Simulation summary

[HSE06 hybrid DFT] triclinic CuHg2GaTeSe2S (P1, triclinic): volume = 26.1 Å^3/atom
[N12] cubic RhSn2 (Fm-3m, cubic), -2% biaxial strain in the (001) plane: volume = 20.7 Å^3/atom [experiment: unstrained RhSn2 (I4/mcm): volume = 19.37 Å³/atom (diffraction)]